Computed values

Within DFT (PBE), Hf2ZrSiO8 (P2) is found to have an average volume per atom of 12.8 Å³ per atom.
Within PET-OMat-S+D3(BJ) (machine-learned potential), zinc-blende ZnS (biaxially strained by +2.4% in the (001) plane) is found to have an average volume per atom of 19.8 Å³ per atom. Measurements on unstrained ZnS (F-43m) find a volume of 19.09 Å³/atom (diffraction).
CoPtSi2 (Pmm2, no. 25) was studied in PET-OMat-S (machine-learned potential), where its average volume per atom equals 13.1 Å³ per atom.
Within rSCAN, zinc-blende InN is found to have an average volume per atom of 15.5 Å³ per atom. Measurements on InN (P63mc) find a volume of 15.39 Å³/atom (diffraction).
ZrMoN2 (P-6, no. 174) was studied in PET-OMat-S (machine-learned potential), where its average volume per atom equals 11.8 Å³ per atom.
MnPd4 (I4/mmm, no. 139) was studied in PET-OMat-S (machine-learned potential), where its average volume per atom equals 15.1 Å³ per atom.
TiSiO4 (Pmmm) (at 5 GPa) was studied in DFT (PBEsol), where its average volume per atom equals 9.0 Å³ per atom.
HfPtS4 (P2/m) (+3% biaxial strain in the (100) plane) was studied in rVV10, where its average volume per atom equals 21.7 Å³ per atom.